Computed values

the Fe-Co-Ni compound FeCo2Ni in R3m, no. 160 was studied in r²SCAN, where its net magnetic moment μ equals 1.79 μ_B/atom. A (11-20) slab of CdGaSbSe in R3m, no. 160 (thickness t = 19.4 Å) was studied in GGA-PBEsol, where its calculated band gap equals 0.66 eV. Within HSE, a neutral Cu-on-Pt antisite (site 3 of 4) in WPt9Cu2 in P4/mmm (48-atom cell) is found to have a mean density of states in a window of roughly ±0.4 eV centred on EF of 0.608 states/eV per atom. Within EAM (force field), the Fe-Co-Pt-Ni compound Fe3Co2Pt7Ni2 in P4/mmm, no. 123 is found to have a Hill-averaged shear modulus GH of 59.17 GPa, an aggregate Young's modulus Y (VRH) of 162.8 GPa, a single-crystal elastic constant C11 of 321.4 GPa, a single-crystal elastic constant C12 of 153.0 GPa, a single-crystal elastic constant C13 of 198.9 GPa and a single-crystal elastic constant C33 of 235.7 GPa. Within rVV10, Mg2Pb3S3Se2 in R3m, no. 160 is found to have an electron band mass of 0.29 m₀. A neutral V_Ti center (15-fold site) in Ti-Al compound Ti7Al6 in R-3m, no. 166 (supercell of 52 atoms) was studied in BEEF-vdW, where its mean density of states in a window of roughly ±0.4 eV centred on EF equals 0.901 states/eV per atom. Mg2CdHgSeTe3 in Pm, no. 6 was studied in r²SCAN, where its volume per atom equals 32.7 Å³ per atom. A neutral V_Y center in yttrium scandium indium nitride YSc2In3N6 in P4/mmm, no. 123 (supercell of 48 atoms) was studied in r²SCAN+rVV10 (remark: doubtful: the moment doesn't fit the electron count, so bands are partly filled on this k-mesh), where its total spin magnetic moment of the cell equals 1.647 μB and its max. atomic spin moment ms equals 0.151 μB. ScInSe2 in R3m was studied in r²SCAN, where its volume per atom equals 25.6 Å³ per atom. Within BEEF-vdW, a (10-10) slab of Sc-Ru-Sn compound ScRu3Sn2 in P-3m1, no. 164 (thickness t = 7.8 Å) is found to have a work function of 4.19 eV. Within r²SCAN, BaPdIn in C2/m is found to have a volume per atom of 29.4 Å³ per atom. A neutral Si_i center in Ca3SiO in Pm-3m, no. 221 (supercell of 40 atoms) was studied in rMS-RPBEl, where its calculated HOMO-LUMO energy gap ΔEHL equals 0.000 eV. Within PET-OMat-S (machine-learned potential), a neutral K-on-Na antisite (site 1 of 2) in KNa4I5 in Immm (30-atom cell, from the pure elements) is found to have a formation energy of -0.33 eV. Ga substituting for Al in W3Mo3Al2 in R32 (1 in 8) was studied in GGA-PBEsol, where its mean density of states in a window of roughly ±0.4 eV centred on EF equals 0.400 states/eV per atom. Within r²SCAN, a N_O center in A-site-ordered perovskite LaRu4Cu3O12 (site fraction 1/24) is found to have a substitution energy of 2.11 eV. Within r²SCAN, the (11-20) surface of La6Co2Pd in P-31m (7.0 Å film) is found to have a work function of 2.67 eV. A (010) slab of In-Al compound In5Al in Cmmm, no. 65 (thickness t = 13.2 Å) was studied in GGA-PBEsol, where its work function equals 4.21 eV. A slab model of the (001) surface of Ta-Nb compound Ta10Nb (~7 Å slab cut parallel to the {510} planes of the cubic parent structure) was studied in DFT-LDA, where its mean density of states in a window of roughly ±0.2 eV centred on EF equals 1.016 states/eV per atom. Within GGA-PBEsol, ThPtIn in P-62m is found to have a mean density of states in a window of roughly ±0.2 eV centred on EF of 0.432 states/eV per atom, a Hill-averaged shear modulus GH of 51.05 GPa, an aggregate Young's modulus Y (VRH) of 135.3 GPa, a single-crystal elastic constant C11 of 185.6 GPa, a single-crystal elastic constant C12 of 75.76 GPa and a single-crystal elastic constant C13 of 114.2 GPa. Within r²SCAN+rVV10, double perovskite Sr2CoOsO6 in I4/m, no. 87 is found to have a mean density of states in a window of roughly ±0.2 eV centred on EF of 0.682 states/eV per atom, a spin polarization near the Fermi level of 24.21 % and a max. atomic spin moment ms of 2.792 μB. ScAsS4 in P-1, no. 2 was studied in vdW-DF2, where its volume per atom equals 25.0 Å³ per atom. Br substituting for Ge (site 1 of 2) in Ge in P43212 (1 in 48) was studied in DFT-LDA, where its calculated HOMO-LUMO energy gap ΔEHL equals 0.000 eV. A sheet of ZrBrCl in R3m (1 layer) was studied in rVV10, where its calculated band gap equals 0.88 eV. Within r²SCAN+rVV10, a Pb_Cd center in CdCN2 (cadmium carbodiimide) in R-3m, no. 166 (site fraction 1/13) is found to have a substitution energy of 0.63 eV. The (10-10) surface of MgO in P63mc (11.3 Å film) was studied in BEEF-vdW, where its surface energy per unit area equals 1.53 J/m^2. Experiment gives MgO (Fm-3m) a mean surface energy of 1.04 J/m² (powder, heat of solution). Within r²SCAN, As substituting for O in cubic perovskite BaMoO3 in Pm-3m (1 in 24) (remark: doubtful: the cell's symmetry or starting geometry may have kept it from a lower structure) is found to have a substitution energy of 7.12 eV. Pb substituting for In (next to 2 As and 2 P) in InGa3P2As2 in Pmm2 (1 in 4) was studied in TASK, where its calculated largest eigenvalue gap in the neighborhood of the Fermi level equals 0.782 eV and its calculated HOMO-LUMO energy gap ΔEHL equals 0.000 eV. Within HSE, a slab model of the (110) surface of Hf-Pt-Ni-In compound HfPtNiIn (t ≈ 9 Å, outermost In atoms replaced with Ga) is found to have a work function of 4.18 eV. Within r²SCAN, a neutral V_Sn center (next to 3 Si and 1 Sn) in tin silicide Sn2Si5 in C2/m, no. 12 (supercell of 42 atoms) is found to have a calculated HOMO-LUMO energy gap ΔEHL of 0.000 eV. Within r²SCAN, Ga2AlB2As5 in R3m, no. 160 is found to have a ΔEf of -0.15 eV/atom. Within HSE, an Au_Y center (site 1 of 2) in cubic yttrium(III) oxide (site fraction 1/16) (remark: doubtful) is found to have a calculated largest eigenvalue gap in the neighborhood of the Fermi level of 2.261 eV. When undoped Y2O3 (bixbyite, Ia-3) is measured, the band gap is 5.5 eV. A Zn_Ge center in WGe2 (tungsten digermanide) in I4/mmm, no. 139 (site fraction 1/18) was studied in HSE, where its mean density of states in a window of roughly ±0.4 eV centred on EF equals 0.229 states/eV per atom.